CaO was studied in GW (G0W0 from PBEsol), where its calculated VBM–CBM gap equals 5.97 eV. As measured, it has a band gap of 7.09 eV (rock-salt).

Within HSE06, Na3InF6 (space group Fm-3m) is found to have a calculated VBM–CBM gap of 6.97 eV.

FeHf2NbO8 (space group Cmm2) was studied in r2SCAN, where its calculated VBM–CBM gap equals 1.97 eV.

Within HSE06, FeCu2GeSe4 (space group I-42m, #121) (at the lattice parameters of Cu2FeSnSe4) is found to have a calculated VBM–CBM gap of 1.03 eV.

Within GW (G0W0 from PBE), CTiO4 (space group F-43m, #216) is found to have a calculated VBM–CBM gap of 6.09 eV.

Within r2SCAN, ordered MnSe0.5Te0.5 (space group P-6m2, #187) (+1% isotropic strain within the (11-20) plane) is found to have a calculated VBM–CBM gap of 0.59 eV. As measured, MnSe0.5Te0.5 (alloy, P63mc) has a band gap of 2.7 eV (film, UV-visible optical transmission).

B2 ZnAu (space group Pm-3m, #221) was studied in PBEsol+SOC, where its calculated VBM–CBM gap equals 0.00 eV. As measured, it has a band gap of 0 eV (CsCl type, a metal, no gap).

Within PBE+D3(BJ), ordered VSe0.5Te1.5 (space group P-3m1, #164) is found to have a calculated VBM–CBM gap of 0.00 eV.

Within PBE, LaLiO2 (space group P4/mmm, #123) is found to have a calculated VBM–CBM gap of 0.98 eV.

Within RPBE, CuAgRbBr4 (space group P42/mmc, #131) (+1% isotropic strain within the (100) plane) is found to have a calculated VBM–CBM gap of 0.00 eV.

ordered Cs0.5Rb0.5H (space group P4/mmm, #123) was studied in PBE, where its calculated VBM–CBM gap equals 2.18 eV.

Within LDA, AgKO (space group I4/mmm, #139) is found to have a calculated VBM–CBM gap of 1.51 eV.

Within GFN1-xTB (tight binding), 3R-MoS2 (at 4 GPa) (remark: doubtful: it relaxed to a cell whose proportions differ from the given one's by over 8%) is found to have a calculated VBM–CBM gap of 1.21 eV.

LiHF2 (space group R-3m, #166) was studied in r2SCANh, where its calculated VBM–CBM gap equals 10.12 eV.

Within PBEsol, In9Pb (space group C2, #5) (at the lattice parameters of PbSn9) is found to have a calculated VBM–CBM gap of 0.00 eV.

ordered Zr0.8Hf0.2O2 (space group Immm, #71) (at 12 GPa) was studied in r2SCAN, where its calculated VBM–CBM gap equals 4.04 eV.